{"formula": "KTl₂I₃", "sg": "Immm", "xc": "r2SCAN+rVV10", "volume [Å³/atom]": 42.4}
{"formula": "ScGa", "sg": "Pm-3m", "xc": "r2SCAN", "volume [Å³/atom]": 18.6, "expt.": "ScGa (Cmcm): volume 19.98 Å³/atom (diffraction)"}
{"formula": "BiIn₂Se₄", "sg": "I4/m", "xc": "r2SCAN+rVV10", "volume [Å³/atom]": 29.7}
{"formula": "Tl₃AgPu₂Se₆", "sg": "C2/m", "xc": "r2SCAN+rVV10", "volume [Å³/atom]": 28.1}
{"formula": "RbBaGaF6", "sg": "P-31c", "xc": "r2SCAN", "volume [Å³/atom]": 17.1}
{"formula": "Ti2O(AsO4)2·H2O", "sg": "C2", "xc": "r2SCAN", "volume [Å³/atom]": 11.5}
{"formula": "Ca₃GaAl", "sg": "Cmcm", "xc": "r2SCAN", "volume [Å³/atom]": 28.4}
{"formula": "La2Rh3Zn", "sg": "R-3m", "xc": "r2SCAN", "volume [Å³/atom]": 18.9}